First-principles data

Formula & Symmetry & Case & Method & Remark & Result & lab value \\
\hline
ruthenium diboride & Fddd, No. 70 & - & PBEsol & - & formation energy per atom -0.17 eV/atom & - \\
CaMg$_2$As$_2$ & P$\bar{3}$m1, No. 164 & - & GW (G0W0@PBE) & - & calculated electronic band gap 2.01 eV & - \\
RuAl & P63/mmc & - & PBEsol & - & Debye temperature from elastic wave velocities 421.0 K & - \\
Ga$_2$YN$_3$ & P3m1, No. 156 & - & GW (G0W0@PBE) & - & calculated electronic band gap 2.10 eV & - \\
ordered Cd$_{0.5}$Zn$_{0.5}$Te & P3m1, No. 156 & at the lattice parameters of HgZnTe$_2$ & r2SCANh & - & calculated direct band gap 1.836 eV & - \\
NiAs-type AuSn & - & under biaxial strain of +1.6% in the (11$\bar{2}$0) plane, other dimensions fixed & PBE & doubtful & E(ε) − E(0) 6.209 meV per atom & - \\
B11 TiAg & P4/nmm, No. 129 & under biaxial strain of +3% in the (001) plane, other dimensions fixed & PBE+rVV10L & - & average DOS within approximately ±0.2 eV of the Fermi level 0.463 states/eV per atom; average of the two in-plane principal stresses (tension taken as positive) 6.289 GPa & - \\
YGa$_6$ & Pm$\bar{3}$m, No. 221 & - & r2SCAN & - & mass density 4.226 g/cm³; mean distance to the closest neighbouring atom 2.559 Å; cell parameter a 5.841 Å; average nearest-neighbor distance at the 5-coordinate Ga site 2.474 Å & - \\
MoPt & Pmma & +1.5% biaxial strain in the (010) plane & MACE-MPA-0 (machine-learned potential) & - & E(ε) − E(0) 11.41 meV per atom; average of the two in-plane principal stresses (tension taken as positive) 7.738 GPa & - \\
HfWC & P3m1, No. 156 & - & PET-MAD-S 1.6 (machine-learned potential) & - & formation energy per atom -0.49 eV/atom & - \\
boron subphosphide & R$\bar{3}$m, No. 166 & biaxially strained by -1.2% in the (0001) plane & WC & - & electron effective mass m* 0.38 m_e & - \\
gallium(III) antimonide-I & - & biaxially strained by +1% in the (001) plane & PBEsol & - & lowest zone-centre optic mode frequency (negative when imaginary) 216.8 cm⁻¹ & - \\
TiAl2 & Fm-3m & - & PBEsol & - & elastic stiffness c44 7.35 GPa; Poisson's ratio (Voigt–Reuss–Hill average) 0.449; v$_L$ (polycrystal) 5.441 km s⁻¹; polycrystalline shear wave velocity 1.663 km s⁻¹; Debye temperature from elastic wave velocities 210.1 K & - \\
CuAu-I Ga$_{0.5}$Al$_{0.5}$As & - & under biaxial strain of +2.4% in the (110) plane, other dimensions fixed & RPBE & - & E(ε) − E(0) 11.83 meV per atom; average of the two in-plane principal stresses (tension taken as positive) 3.011 GPa & - \\
cubic boron monoarsenide & F$\bar{4}$3m, No. 216 & biaxially strained by -2.4% in the (001) plane & PBEsol & - & mass density 5.404 g/cm³; mean distance to the closest neighbouring atom 2.046 Å; shortest B nearest-neighbour distance 2.046 Å; longest center-to-vertex distance in the B coordination polyhedron 2.046 Å; relative change in the (001) interplanar spacing 1.257 % & unstrained BAs (zincblende, F-43m): density = 5.22 g/cm³ (300 K) \\
BaAu2S2 & I4/mmm & - & PBEsol & - & calculated electronic band gap 0.00 eV & BaAu2S2 (I41/amd): optical gap = 2.49 eV (at an unstated temperature) \\